DFT results

When EuCo2P2 in I4/mmm is calculated with GGA-PBE, the volume is 15 Å³ per atom. When Cs2Zn3S4 in P42/mcm, tetragonal is calculated with HSE, the volume is 26 Å³ per atom. When K2MnO3 in Cmcm, orthorhombic is calculated with r2SCAN+U, the volume is 17 Å³ per atom. Experimentally, YSb (Fm-3m) has a volume of 29.28 Å³/atom (diffraction). We ran r2SCAN+rVV10 on yttrium monoantimonide (YSb) in P63/mmc, hexagonal and found that its volume is 30 Å³ per atom. We ran r2SCAN+U on GaMoO3 in R-3 and found that its volume is 11 Å³ per atom. We ran r2SCAN+U on Ni3MnCl8 in R-3m and found that its volume is 21 Å³ per atom. In the lab, ThRu3B2 (P6/mmm) shows a volume of 13.54 Å³/atom (diffraction). We ran r²SCAN on ThRu3B2 in P6/mmm, hexagonal (spin-restricted) and found that its volume is 14 Å³ per atom. We ran GGA-PBE on Cs3PdAu in Pnma, orthorhombic and found that its volume is 49 Å³ per atom. When bromine(I) chloride (BrCl) in Pbam, orthorhombic is calculated with r2SCAN+rVV10, the volume is 29 Å³ per atom. When Li3Cu2Cr5Se10 in R3m, rhombohedral is calculated with r2SCAN+rVV10, the volume is 18 Å³ per atom. We ran r2SCAN+U on Fe(SO4)F2 in P4/n, tetragonal and found that its volume is 15 Å³ per atom. When CuTiS2 in R3m, rhombohedral is calculated with r2SCAN+rVV10, the volume is 16 Å³ per atom. When FeOsO4 in I41md is calculated with HSE, the volume is 11 Å³ per atom. When Mn2BiSb in P63/mmc, hexagonal is calculated with r²SCAN, the volume is 24 Å³ per atom. We ran HSE on Cs2BiTaO6 in Fm-3m, cubic and found that its volume is 15 Å³ per atom. When Te8IBr in P1 is calculated with r2SCAN+rVV10, the volume is 35 Å³ per atom.